Simulation summary

[r2SCAN+SOC] zinc-blende GaAs (F-43m), +2.25% shear strain between [001] and [110]: energy relative to the unstrained cell = 2.167 meV/atom, shear stress = 1.357 GPa
[HSE06] MnAl (Pm-3m), -1.6% biaxial strain in the (110) plane: density of states within about 0.2 eV of the Fermi level = 0.313 states/eV per atom, spin polarisation near the Fermi level = -53.15 %, largest spin moment on one atom = 3.864 μB, mean in-plane stress, positive in tension = -4.196 GPa [measured: unstrained MnAl (τ, P4/mmm): ordered moment 1.94 μB (for Mn)]
[TASK] PtRh2Hf (#123), constrained to the HfRh2Ni lattice: theoretical band gap = 0.00 eV
[MACE-MPA-0 (machine-learned potential)] Mo8Ta (#139): elastic constant C44 = 84.40 GPa, Poisson's ratio (Hill average) = 0.343, longitudinal speed of sound in a polycrystal = 6.480 km/s, transverse speed of sound in a polycrystal = 3.168 km/s, elastic Debye temperature = 420.8 K
[WC] Nb2TaSiC4 (#156) (remark: doubtful: it includes the strain energy of another functional's geometry): energy of formation = 0.07 eV per atom
[r2SCAN] Ta2CaSr3O9 (#164): highest zone-centre vibration of the computed cell = 877.8 cm⁻¹
[HSE06] Pd2In3 (P-3m1), +2% uniaxial strain along [11-20]: theoretical band gap = 0.00 eV
[r2SCAN] CuV7 (#229): density = 6.723 g/cm³, mean distance to the nearest neighbour = 2.564 Å, lattice constant a = 5.921 Å, mean distance from the Cu site to its 8 nearest neighbours = 2.564 Å
[HSE06] AlGa2BP4 (#111) (remark: without LO-TO splitting): top optical phonon = 603 cm⁻¹
[r2SCAN+D3(BJ)] GaAuSSe (#160): lowest optical phonon at the zone centre (negative if imaginary) = 19.43 cm⁻¹
[LDA] scandium orthoaluminate (#11): mean electron mass = 2.11 electron masses
[PBEsol] RhPtMo6 (#200) (remark: without LO-TO splitting): top optical phonon = 275 cm⁻¹
[r2SCAN+SOC] LaIr2P2 (I4/mmm), at 6 GPa: theoretical band gap = 0.00 eV
[rVV10] carbon dioxide (#166), at a pressure of 3 GPa: volume = 11.9 Å³ per atom [measured: CO2 (Pa-3) at ambient pressure: volume 14.82 Å³/atom (150 K, diffraction)]
[rev-vdW-DF2] Hg2GeTe4 (I-4): lowest optical phonon at the zone centre (negative if imaginary) = 31.13 cm⁻¹
[PBEsol] Os2N (#194): volume = 11.2 Å³ per atom
[PBEsol] Ag3CoC6As6 (#162): theoretical smallest direct gap = 0.768 eV
[MACE-MPA-0 (machine-learned potential)] NbSi4C5 (P3m1): energy of formation = -0.13 eV per atom
[PET-OMat-S (machine-learned potential)] GaAuTi (#216): shear modulus (Hill average) = 50.23 GPa, Young's modulus (Hill average) = 131.8 GPa, elastic constant C11 = 159.6 GPa, elastic constant C12 = 94.86 GPa, elastic constant C44 = 67.48 GPa, Poisson's ratio (Hill average) = 0.311
[SCAN] Al3Co2Mg (#123), constrained to the MgRu2Al3 lattice: net moment = 0.23 μB per atom
[PBEsol] Na3LuBrCl5 (P1): lowest optical phonon at the zone centre (negative if imaginary) = 56.31 cm⁻¹, mean electronic relative permittivity = 2.780, long-wavelength refractive index (mean over directions) = 1.667
[r2SCAN] scandium sesquiselenide (#71), -0.5% strain applied along the [010] axis: energy relative to the unstrained cell = 0.306 meV/atom, uniaxial stress, positive in tension = -0.726 GPa
[rVV10] PtZr2S2Se4 (#156): shear modulus (Hill average) = 25.52 GPa, Young's modulus (Hill average) = 63.12 GPa, elastic constant C11 = 124.9 GPa, elastic constant C12 = 30.71 GPa, elastic constant C13 = 15.78 GPa, elastic constant C33 = 41.04 GPa
[HISS] Al6PdGe2 (#189): theoretical band gap = 0.00 eV
[PBEsol] SrPbF6 (P312), on the lattice of SrSnF6: static permittivity = 7.6
[PBEsol] ordered TiSi0.5Ge0.5 (#65): density of states within about 0.2 eV of the Fermi level = 0.604 states/eV per atom
[PBEsol] PtSe (#160) (remark: without LO-TO splitting): top optical phonon = 240 cm⁻¹
[WC] Ba2ZrPbO6 (Fm-3m), -0.5% uniaxial strain along [111]: volume = 15.0 Å³ per atom
[PET-OMat-S (machine-learned potential)] ordered Ba0.5Ca0.5Mo2O4 (#38), +1.2% strain applied along the [001] axis (remark: doubtful: it relaxed to a cell whose proportions differ from the given one's by over 8%): lowest optical phonon at the zone centre (negative if imaginary) = 68.56 cm⁻¹
[HISS] TaZr3C (#221): density of states within about 0.2 eV of the Fermi level = 0.869 states/eV per atom, shear modulus (Hill average) = 92.19 GPa, Young's modulus (Hill average) = 232.3 GPa, elastic constant C11 = 280.4 GPa, elastic constant C12 = 101.6 GPa, elastic constant C44 = 94.10 GPa
[LDA] Al2SiS (#122): hole mass (harmonic mean over directions) = 0.587 m_e
[PBEsol] Sc2BaO2 (#139): density of states within about 0.2 eV of the Fermi level = 0.583 states/eV per atom, shear modulus (Hill average) = 22.35 GPa, Young's modulus (Hill average) = 56.03 GPa, elastic constant C11 = 98.68 GPa, elastic constant C12 = 12.11 GPa, elastic constant C13 = 22.41 GPa